Calculated properties

AlN by HSE06@PBE => theoretical smallest direct gap 5.619 eV; vs measured: band gap 6.2 eV (wurtzite, 300 K, direct)
α-quartz SiO2 (P3221), (0001) surface, 9.1 Å film by LDA => theoretical smallest direct gap 3.848 eV; vs measured: bulk SiO2 (P42/mnm): optical gap 8.75 eV (single crystal, 290 K, optical absorption threshold)
thortveitite-type Mg2As2O7(110) (C2/m), thickness t = 15.5 Å by HSE06@PBE (remark: doubtful: differences from other cells or methods may come from unequal k-meshes, smearings or other settings) => theoretical smallest direct gap 5.044 eV
3C-SiC(110) (F-43m), H-terminated 9.3 Å slab by PBE+D3 => theoretical smallest direct gap 2.026 eV; vs measured: bulk SiC (3C, F-43m): smallest direct gap 6.0 eV (298 K)
GeTe, (11-20) film, about 10 Å thick, with Pb for the outermost Ge by PBEsol => theoretical smallest direct gap 0.315 eV
LaYO3(11-20) (P3m1), thickness t = 3.8 Å by HSE06@PBE => theoretical smallest direct gap 4.576 eV
orthorhombic GeSe, atomically thin sheet, 2 layers thick by HSE06@PBE => theoretical smallest direct gap 1.512 eV; vs measured: GeSe (Pnma): smallest direct gap 1.52 eV (nanostructure, 4 layers, diffuse reflectance)
zinc-blende HfC by HSE06@PBE => theoretical smallest direct gap 1.009 eV
SnGeN2 (Ima2), (010) surface, 11.7 Å film by LDA => theoretical smallest direct gap 1.250 eV
MgCdZnTe3 (P3m1) by WC => theoretical smallest direct gap 1.010 eV
Pb3SnO4 (Pm), sheet, 1 layer by HSE06 => theoretical smallest direct gap 3.244 eV
Si2N2O(010) (Cmc2_1), thickness t = 11.1 Å by PBE0@PBE => theoretical smallest direct gap 5.362 eV
BaSrO4 (Pmn2_1) by PBE+D3(BJ) => theoretical smallest direct gap 2.910 eV
InCl (Cmcm), (001) surface, 9.0 Å film by PBEsol => theoretical smallest direct gap 1.845 eV
Ge4Si(100) (C2/m), H-terminated 17.1 Å slab by HSEsol (remark: doubtful: the cell's symmetry or starting geometry may have kept it from a lower structure) => theoretical smallest direct gap 1.470 eV; vs measured: Si0.2Ge0.8 (hexagonal (lonsdaleite, 2H) random alloy, P63/mmc): band gap 0.57 eV (nanostructure, 4 K, photoluminescence)
Zn5S3Te2 (C2) by r2SCAN => theoretical smallest direct gap 2.130 eV
ScSbSeTe2 (Cm), atomically thin sheet, 1L by optB88-vdW => theoretical smallest direct gap 0.225 eV
R8 Si(10-11) (R-3), H-terminated 19.8 Å slab by LAK => theoretical smallest direct gap 0.958 eV; vs measured: bulk Si (Fd-3m): smallest direct gap 3.3 eV (approximate direct optical transition threshold)
ScAlN2 (P3m1) by HSE06 => theoretical smallest direct gap 4.647 eV
InSbTe3 (R3m), sheet, 1 layer by LDA => theoretical smallest direct gap 0.976 eV
CdHgZnS3 (P3m1) by revPBE => theoretical smallest direct gap 0.612 eV
rutile SnO2 (P42/mnm), (100) surface, 7.2 Å film by HSE06@PBE => theoretical smallest direct gap 3.320 eV; vs measured: bulk SnO2 (rutile, P42/mnm): band gap 3.5 eV
GaAlSb2(11-20) (R3m), thickness t = 6.6 Å by PBE (remark: doubtful: the gap is so narrow that the bands may be crossed or inverted) => theoretical smallest direct gap 0.351 eV
InGaSe2 (R3m), atomically thin sheet, 3 layers thick by PBE+D3 => theoretical smallest direct gap 0.815 eV
CsCdBr3(10-10) (P6_3/mmc), thickness t = 6.6 Å by PBEsol => theoretical smallest direct gap 3.209 eV; vs measured: bulk CsCdBr3 (P63/mmc): optical gap 4.1 eV (experimental value quoted from earlier work)
Cd2SeTe (R3m) by LDA (remark: doubtful: the gap is so narrow that the bands may be crossed or inverted) => theoretical smallest direct gap 0.076 eV
w-BN(11-20), thickness t = 7.6 Å by HSE06 => theoretical smallest direct gap 5.690 eV; vs measured: BN (hexagonal (layered), P63/mmc): smallest direct gap 6.42 eV (film, 300 K, photocurrent excitation spectroscopy)
CdZn3O4(11-20) (P3m1), thickness t = 8.4 Å by PBE => theoretical smallest direct gap 0.969 eV; vs measured: CdZn3O4 (alloy, P63mc): band gap 2.46 eV (film, near-band-edge luminescence)
SnSi3(100) (Pmn2_1), H-terminated 10.1 Å slab by HSE06@PBE => theoretical smallest direct gap 1.575 eV
GaAlAsP (Cm), (010) surface, 11.8 Å film by HSE06@PBE => theoretical smallest direct gap 2.308 eV
GeSi4(100) (C2/m), H-terminated 5.6 Å slab by LDA => theoretical smallest direct gap 1.841 eV
Sn2STe(010) (Cm), thickness t = 6.4 Å by HSE06 (remark: doubtful: the step to a band edge, which was taken from another method's bands, may not hold here) => theoretical smallest direct gap 0.611 eV